crystal  symmetry  theory  atomic volume [Å3/atom]  expt.
hexagonal C3V2W  No. 194  DFT-PBEsol  9.4  -
Cu2In3Ge  P-4m2  DFT-r2SCAN  19.8  -
cubic Cr3Ga  No. 225  DFT-r2SCAN  13.6  Cr3Ga (Pm-3n): volume = 12.58 Å³/atom (diffraction)
trigonal Li4Te4Th  No. 164  r2SCAN+D4  28.8  -